Calculated properties

[r2SCAN meta-GGA] Ba3As2P4N8O6 (space group No. 2), uniaxial strain ε = +2.4% along [001]: volume = 13.9 Å³/atom
[r2SCAN meta-GGA] Ca2Zn3Al (space group Cm): density of states within about 0.2 eV of the Fermi level = 0.416 states/eV per atom, Drude plasma energy (mean over directions) = 4.200 eV, resistivity times mean free path, ρλ (mean over directions) = 18.86 10⁻¹⁶ Ω m²
[TPSS] Ruddlesden-Popper Ba2SnO4, uniaxial strain ε = -0.5% along [001]: calculated smallest direct gap = 3.427 eV
[HSE06 hybrid DFT] K2PbSeSO8 (space group No. 160) (remark: doubtful: two programs disagree under PBEsol): calculated band gap = 5.59 eV
[DFT (PBEsol)] cubic AlN (space group No. 216), at a pressure of 4 GPa: volume = 10.3 Å³/atom [measured: AlN (P63mc) at ambient pressure: volume = 10.43 Å³/atom (diffraction)]
[r2SCAN meta-GGA] IrPt5 (space group C2/m) (remark: without LO-TO splitting): highest zone-center phonon = 195 cm-1
[PET-OMat-S (machine-learned potential)] CuAsSe (space group No. 164): bulk modulus = 64 GPa
[DFT-LDA] Ti3VCN (space group Imm2): calculated band gap = 0.00 eV